Benchmark for CsNiBr3 (P63/mmc)

Volume
- calculated, SevenNet-l3i5+D3(BJ) (machine-learned potential): 30.05 Å³/atom
- calculated, hybrid DFT (HSE06): 32.27 Å³/atom
- calculated, r²SCAN+rVV10: 29.72 Å³/atom
- calculated, r²SCAN+U+rVV10: 29.94 Å³/atom
- calculated, DFT (r2SCAN): 31.14 Å³/atom
- calculated, DFT (PBE): 32.61 Å³/atom
- calculated, MACE-MPA-0 (machine-learned potential): 33.09 Å³/atom
- calculated, DFT (PBEsol): 29.32 Å³/atom
- measured: 29.66 Å³/atom (100 K, diffraction)